We ran DFT (r2SCAN) on AuCu$_{2}$Sn$_{3}$ (Cm, #8) (+1.5% biaxial strain in the (001) plane) and found that its cell volume per atom is 20 A^3/atom.
When RuCoNiSi$_{6}$ (P3m1, #156) (+3% biaxial strain in the (0001) plane) is calculated with PET-OMat-S (machine-learned potential), the cell volume per atom is 14 A^3/atom.
When Sr2ZrTiO6 (Fm-3m) is calculated with DFT (r2SCAN), the cell volume per atom is 13 A^3/atom.
When LaAgO$_{3}$ (Pm$\bar{3}$m, #221) (at 5 GPa) is calculated with DFT (r2SCAN), the cell volume per atom is 13 A^3/atom.
When Mo6PbS8 (R-3) (-1.5% biaxial strain in the (0001) plane) is calculated with GFN1-xTB (tight binding), the cell volume per atom is 19 A^3/atom. As measured, unstrained Mo6PbS8 (R-3) has a volume of 18.63 Å³/atom (diffraction).
We ran r2SCAN+D3(BJ) on ZnSn$_{5}$O$_{6}$ (Pm, #6) (at 2.5 GPa) and found that its cell volume per atom is 15 A^3/atom.
We ran SevenNet-0 (machine-learned potential) on B3 titanium mononitride and found that its cell volume per atom is 12 A^3/atom. When TiN (Fm-3m) is measured, the volume is 9.51 Å³/atom (diffraction).
We ran DFT (PBEsol) on Na$_{2}$LiScF$_{6}$ (Fm$\bar{3}$m, #225) and found that its cell volume per atom is 12 A^3/atom.
When FePdSi$_{4}$ (R$\bar{3}$m, #166) (-0.75% biaxial strain in the (0001) plane) is calculated with PET-OMAD-S (machine-learned potential), the cell volume per atom is 14 A^3/atom.
We ran PET-MAD-S 1.6+D3(BJ) (machine-learned potential) on Al3AsSb2 (P3m1) (-3% biaxial strain in the (11-20) plane) and found that its cell volume per atom is 26 A^3/atom.
When Ga$_{8}$PAs$_{6}$Sb (Pmm2, #25) is calculated with PET-OMAD-S (machine-learned potential), the cell volume per atom is 23 A^3/atom.
When Ge$_{2}$Si (I$\bar{4}$m2, #119) is calculated with DFT (PBEsol), the cell volume per atom is 22 A^3/atom.